With SG4, we obtain for Sr substituting for K in K₂NaZnF₆ [I4/m] (site fraction 1/6) an average DOS within approximately ±0.4 eV of the Fermi level of 0.540 states/eV per atom.
Calculations on a (0 0 1) slab of YTiF₆ [Fm-3m] (12.4 Å slab) with r2SCAN yield a mean nearest-neighbor separation of 1.976 Å, a height difference between the highest and lowest nuclei in the film of 12.09 Å and a separation of the closest pair of atoms of 1.786 Å.
With mBEEF, we obtain for Tl substituting for Al in Sr₃Ga₂Al₂ [C2/m] (site fraction 1/8) an average DOS within approximately ±0.4 eV of the Fermi level of 0.535 states/eV per atom.
Calculations on Y₂Pt₄Ge₃Si [P-4m2] with N12 yield an average DOS within approximately ±0.4 eV of the Fermi level of 0.486 states/eV per atom.
With MEAM (force field), we obtain for a (1 1 0) slab of Pt₃Cu₂ [P4/m] (8.6 Å slab) a surface energy γ of 2.0 J/m2.
Calculations on a (1 1 0) slab of Cs₂MnCl₆ [Fm-3m] (10.7 Å slab) with PBEsol yield a theoretical E_gap of 1.4 eV.
With r²SCAN+D3(BJ), we obtain for Al₂Te₅ [P-1] an average volume per atom of 32 Å³/atom.
Experimentally, V2AlC (P63/mmc) has a formation enthalpy of -188 kJ/mol (give or take 0.037, at 298 K, from a reaction's equilibrium temperature). With r2SCAN, we obtain for V₂AlC [R3m] a formation energy from the elements of -0.6 eV/atom.
With HSE06, we obtain for a (10-10) slab of ZrV₂ [P6₃/mmc] (8.9 Å slab) (remark: doubtful: it includes the strain energy of another functional's geometry) a surface energy γ of 1.9 J/m2.
Calculations on a (1 0 0) slab of MgMnP [P4/nmm] (3.7 Å slab) with HSEsol yield a theoretical E_gap of 0.0 eV.
With r2SCAN, we obtain for As substituting for Se (next to 3 Cd and 1 Mg) in MgCd₆ZnSe₈ [I-4m2] (site fraction 1/16) (remark: doubtful) a total spin magnetic moment of the cell of 1 μ_B and a maximum local spin moment of 0.350 μ_B.
With r²SCAN+SOC, we obtain for the (0001) surface of Hf6In2N [P-3m1] (10.2 Å film) an average DOS within approximately ±0.2 eV of the Fermi level of 1.127 states/eV per atom.